First-principles data

At the GGA-PBEsol level, In2SSe (space group Pmn21) ((2,2) superlattice) (remark: doubtful: it relaxed to a cell whose proportions differ from the given one's by over 8%) shows a theoretical band gap of 0.50 eV.
According to rSCAN, AuLiSe (space group Cmcm) has a theoretical band gap of 1.25 eV.
At the DD-RSH-CAM level, wurtzite cadmium selenide (space group P63mc) shows a theoretical band gap of 1.69 eV. As measured, CdSe (P63mc) has a band gap of 1.74 eV (300 K).
At the LAK level, niobium arsenide (NbAs) (space group I41md) shows a theoretical band gap of 0.00 eV. Experiment gives NbAs (I41md) a band gap of 0 eV (metallic, no gap).
According to HSE, Al4CdMgY6 (space group P4/mmm) ((2,2) superlattice) has a theoretical band gap of 0.00 eV.
According to DD-PBE0, SnGeSe4 (space group P2221) (4 + 4 superlattice) has a theoretical band gap of 2.28 eV.
At the HSE level, BiSbSc3Te (space group P2/m) ((1,1) superlattice) shows a theoretical band gap of 0.00 eV.
At the LAK level, K4Sn4As2SbP (space group Cm) shows a theoretical band gap of 0.87 eV.
According to PBEsol+DMFT, Ge2HfNi2V (space group Pmm2) ((1,1) superlattice) has a theoretical band gap of 0.00 eV.
At the v2-sregTM level, Hf3Ir2Ru4Zr3 (space group P4/mmm) ((1,1) superlattice) shows a theoretical band gap of 0.00 eV.
According to HSE, Au2KP (space group I-42d) (remark: doubtful) has a theoretical band gap of 1.46 eV.
According to WC, Co4Fe2SiZn (space group P4/mmm) ((1,1) superlattice) has a theoretical band gap of 0.00 eV.
According to PBE0, Ir2Sb2ScTa (space group Pmn21) has a theoretical band gap of 2.03 eV.
According to HSE, BiCs2S4Sb (space group P3m1) ((3,3) superlattice) has a theoretical band gap of 1.09 eV.
According to HSE, Ta3Zn (space group Pm-3n) has a theoretical band gap of 0.00 eV.
According to HSE, InO3Sb (space group R3c) (remark: doubtful) has a theoretical band gap of 4.11 eV.